bct Si in I4/mmm; DFT (PBEsol); V/N 21.5 Å3/atom; vs experiment: Si (Fd-3m): volume = 20.02 Å³/atom (diffraction)
cubic FeCoNi2 in F-43m, no. 216; SevenNet-l3i5 (machine-learned potential); V/N 11.0 Å3/atom
tetragonal Ga2Al2PAs3 in P-4m2, no. 115, -0.5% (001) biaxial strain; DFT (r2SCAN); V/N 22.1 Å3/atom
tetragonal WCrO6 in P4mm, no. 99; LDA+U (remark: doubtful: it relaxed to a cell whose proportions differ from the given one's by over 8%); V/N 12.7 Å3/atom
tetragonal Ta3Nb4N7 in I4/mmm, no. 139, I4/mmm ordering, 38% unlike pairs; PET-OMat-S (machine-learned potential); V/N 11.0 Å3/atom
YGaO3 in R32; DFT (PBEsol); V/N 12.0 Å3/atom
monoclinic GaAl3P4 in Cm, no. 8; PET-OMAD-S (machine-learned potential); V/N 20.4 Å3/atom
beta-Bi2Pd; r2SCAN+rVV10; V/N 24.7 Å3/atom; vs experiment: volume = 24.46 Å³/atom (diffraction)
MgScAlO4 in R3m, +0.5% biaxial strain in the (0001) plane; DFT (PBE); V/N 11.1 Å3/atom
monoclinic Mo4S5Se3 in Pm, no. 6, -1.6% (001) biaxial strain; PBE+D3(BJ); V/N 17.7 Å3/atom
orthorhombic Mg6CuSb in Amm2, no. 38; DFT (PBEsol); V/N 21.0 Å3/atom
hexagonal Li6CSe in P-6m2, no. 187; MACE-MPA-0 (machine-learned potential); V/N 13.0 Å3/atom
orthorhombic SiGe in Amm2, no. 38, +2.4% (100) biaxial strain; GFN1-xTB (tight binding); V/N 23.9 Å3/atom
orthorhombic Cs2Se3 in Cmc21, no. 36; SevenNet-l3i5 (machine-learned potential) (remark: doubtful: it relaxed to a cell whose proportions differ from the given one's by over 8%); V/N 40.8 Å3/atom; vs experiment: volume = 37.86 Å³/atom (diffraction)
rhombohedral sodium metaphosphate in R-3c, no. 167; DFT (PBE); V/N 8.3 Å3/atom; vs experiment: NaPO3 (P21/c): volume = 13.00 Å³/atom (diffraction)
InAlAsP in Pmm2, +2% uniaxial strain along [100]; PET-OMAD-S (machine-learned potential); V/N 24.2 Å3/atom